DFT results

zinc-blende CdSe (F-43m) / MACE-MPA-0 (machine-learned potential) / mean atomic volume: 30.3 Å³/atom; vs experimental value: CdSe (P63mc): volume = 28.05 Å³/atom (diffraction)
RhIrAgCu (P3m1) / r2SCAN / bulk elastic modulus: 201 GPa